Computed values

trigonal Pd2In3 (space group P-3m1), +2.4% [0001] uniaxial strain by MACE-MPA-0 (machine-learned potential) (remark: without LO-TO splitting) => top optical phonon 152 cm-1
orthorhombic In3Al2P3As2 (space group Imm2), -2% equibiaxial strain in (001) by r²SCAN => lowest optical phonon at the zone centre (negative if imaginary) 46.81 cm⁻¹
Sc6O (space group P-31m), -4.5% uniaxial strain along [0001], other dimensions held by r2SCAN+D3(BJ)-ATM => density of states within about 0.2 eV of the Fermi level 1.295 states/eV per atom, energy relative to the unstrained cell 18.12 meV/atom, uniaxial stress, positive in tension -6.586 GPa
tetragonal tin dioxide (SnO2) (space group I4/m) by SevenNet-0+D3(BJ) (machine-learned potential) => volume 15 Å³/atom; vs experimental value: SnO2 (P42/mnm): volume 11.92 Å³/atom (diffraction)
tetragonal NaCd2GaSe4 (space group I-42m) by r²SCAN => hole mass (harmonic mean over directions) 0.377 m_e, highest zone-centre vibration of the computed cell 245.8 cm⁻¹
tetragonal In2Al2NSb3 (space group P-4m2) by PET-OMAD-S (machine-learned potential) => volume 26 Å³/atom
Hg2ZnSeTe2 (space group Cm) by r²SCAN => volume 31 Å³/atom
tetragonal Y2ScInN4 (space group P4/mmm), +3% (001) biaxial strain, out-of-plane dimension fixed by MACE-MPA-0 (machine-learned potential) => energy relative to the unstrained cell 25.84 meV/atom, mean in-plane stress, positive in tension 9.288 GPa
Ti6CuTe2 (space group P-62m) by HSE06 => energy of formation -0.4 eV/atom
monoclinic indium monoselenide (InSe) (space group C2/m), -4.5% strain along the [001] axis, no transverse cell relaxation by vdW-DF2 (remark: doubtful: the k-points may have missed a band edge, or a crossing of bands) => theoretical smallest direct gap 0.649 eV; vs experimental value: unstrained InSe (hexagonal layered): smallest direct gap 1.4 eV
cubic Fe7Pt (space group Im-3m) by r²SCAN => volume 12 Å³/atom
rock-salt cadmium sulfide, +3% [001] uniaxial strain by PBEsol+D3(BJ) => energy relative to the unstrained cell 6.214 meV/atom, uniaxial stress, positive in tension 3.496 GPa
cubic Be4Se3O (space group P-43m) by r2SCAN+rVV10 => mean electron mass 0.39 m_e
CdZn5S4Se2 (space group P3m1) by DD-PBE0 => theoretical band gap 2.0 eV
rhombohedral Ga2Al5As2Sb5 (space group R3m), +1.2% [0001] uniaxial strain by HSE06 => lowest optical phonon at the zone centre (negative if imaginary) 31.43 cm⁻¹
tetragonal HfFeNiSi2 (space group I-4m2), -0.8% [001] uniaxial strain by N12-SX => density of states within about 0.2 eV of the Fermi level 0.265 states/eV per atom